ordered SrS0.5Te0.5 (space group P4/mmm) was studied in SG4, where its calculated smallest direct gap equals 1.722 eV.
Within DFT-HSE06, silver aluminum disulfide (space group P3m1) (ε_biax = -0.75% in the (11-20) plane) is found to have a calculated smallest direct gap of 3.226 eV. In the lab, unstrained AgAlS2 (I-42d) shows a band gap of 3.19 eV (single crystal, 300 K, thermoreflectance).
γ-indium monoselenide (space group R3m) was studied in HSE06+D3(BJ), where its calculated band gap equals 1.2 eV. Experimentally, InSe (R3m) has a band gap of 1.32 eV (rhombohedral, indirect).
B2 VRu was studied in DFT-r2SCAN, where its lattice constant a equals 2.986 Å, its density equals 9.478 g/cm³, its mean distance to the nearest neighbour equals 2.586 Å and its mean distance from V to its 8 nearest neighbours equals 2.586 Å. In the lab, it shows a = 2.99 Å (diffraction).